crystal  space group  system  functional  remark  result  expt.
Sr2AlNbO6 (strontium aluminum niobate)  #123  -0.8% (001) biaxial strain  GGA-PBE  -  calculated band-gap energy 0.56 eV  -
CoFe7  #71  +1% (001) biaxial strain, out-of-plane dimension fixed  MACE-MPA-0 (machine-learned potential)  -  energy difference ΔE with respect to the unstrained lattice 3.738 meV atom⁻¹; average in-plane stress (tensile positive) 4.958 GPa  -
FeVC  #156  under 8 GPa  GGA-PBE  -  net spin moment 0.27 μB/atom  -
Sn3Ge5  #6  -0.5% (001) biaxial strain  GGA-PBE  -  density of electronic states g(E) within roughly 0.2 eV on either side of the Fermi level 0.107 states/eV per atom  -
PtCo6Mn  #123  -  GGA-PBEsol  doubtful  density of electronic states g(E) within roughly 0.2 eV on either side of the Fermi level 1.135 states/eV per atom; spin polarization P close to the Fermi level -54.09 %; largest local spin magnetic moment μ_spin 2.493 Bohr magnetons  -
CrAuTe2  #164  -  r²SCAN  not the ground state; doubtful: it includes the strain energy of another functional's geometry  formation enthalpy -0.16 eV/atom  -
HfPtS2Se2  P2/m  -  optB88-vdW  -  formation enthalpy -1.00 eV/atom  -
MnLaSi2  #63  +2.4% (100) biaxial strain  GGA-PBE  -  net spin moment 0.48 μB/atom  MnLaSi2 (Cmcm): net moment = 0.45 μB/atom (extrapolated to infinite field, at 4.2 K, by magnetic measurements, on a polycrystal)
AuTe2I  #51  -  PET-OMat-S (machine-learned potential)  -  average volume per atom 32.2 Å^3/atom  volume = 30.24 Å³/atom (diffraction)
double perovskite strontium magnesium molybdate  #87  -2.4% strain applied along the [100] axis  optB86b-vdW  -  calculated lowest direct bandgap 2.342 eV  unstrained Sr2MgMoO6 (I4/m): band gap = 2.7 eV (powder, diffuse reflectance)
MoVN2  #194  +0.8% (0001) biaxial strain  GGA-PBE  -  average volume per atom 9.5 Å^3/atom  -
SnHfZn2O6  #146  -2% (0001) biaxial strain  HSE06@PBE  -  calculated lowest direct bandgap 4.681 eV  -